Pb3GeSn2 (P3m1, trigonal) / optB86b-vdW / near-Fermi-level density of states (DOS, window half-width ≈ 0.2 eV) 0.200 states/eV per atom
rock-salt ScN (Fm-3m) / r²SCAN (remark: without LO-TO splitting) / highest Γ-point phonon frequency 307 cm-1 [measured: ScN (Fm-3m): highest zone-centre phonon = 340.7 cm⁻¹ (film, spectroscopic ellipsometry)]
YSc3InN5 (Cmcm, orthorhombic) / GGA-PBEsol / effective mass of electrons 0.28 m_0
MnFe2O3 (Cmmm, orthorhombic) / PBE+U / V/N 10.9 Å3/atom
Cu2InScO4 (P312, trigonal) / HSE / theoretical band-gap energy 2.49 eV
VPt2Te6 (C2/m, monoclinic) / DFT-LDA / V/N 24.6 Å3/atom
SnSi2Ge3 (Cm, monoclinic) / GFN1-xTB (tight binding) / V/N 24.6 Å3/atom
TlGeI3 (R3m), +1.6% uniaxial strain along [0001], other dimensions held / DFT-LDA / theoretical band-gap energy 1.05 eV
HfVNb2N4 (P2/m, monoclinic), +1.6% biaxial strain in the (100) plane, other dimensions held / GGA-PBE / near-Fermi-level density of states (DOS, window half-width ≈ 0.2 eV) 0.567 states/eV per atom / strain energy 10.66 meV atom⁻¹ / average in-plane stress (tensile positive) 9.709 GPa
CdZn3S3Se (R3m, rhombohedral), -1.5% uniaxial strain along [0001] / Stillinger-Weber (force field) / strain energy 1.678 meV atom⁻¹ / uniaxial stress σ (positive in tension) -1.618 GPa
As2Te3 (diarsenic tritelluride), two-dimensional crystal, +1.2% biaxial strain in its plane / WC / theoretical lowest direct bandgap 0.613 eV
Al3PAs2 (Imm2, orthorhombic) / WC / theoretical band-gap energy 1.31 eV
TaV2CN2 (P3m1, trigonal) / MACE-MPA-0 (machine-learned potential) / elastic constant C44 35.79 GPa / ν_VRH 0.366 / polycrystalline longitudinal sound velocity 6.484 km/s / transverse acoustic velocity vT in polycrystalline form 2.977 km/s / elastic Debye temperature θD 467.7 K
LuBiGa2O6 (P-3m1, trigonal) / SevenNet-l3i5 (machine-learned potential) / lowest zone-centre optic mode frequency (negative when imaginary) 55.95 cm-1
normal spinel magnesium gallium oxide, +4.5% biaxial strain in the (001) plane / PBE0@PBE / theoretical band-gap energy 5.59 eV
KCoZrF7 (Cmcm, orthorhombic) / r²SCAN / highest spin magnetic moment among all atomic sites 2.770 μ_B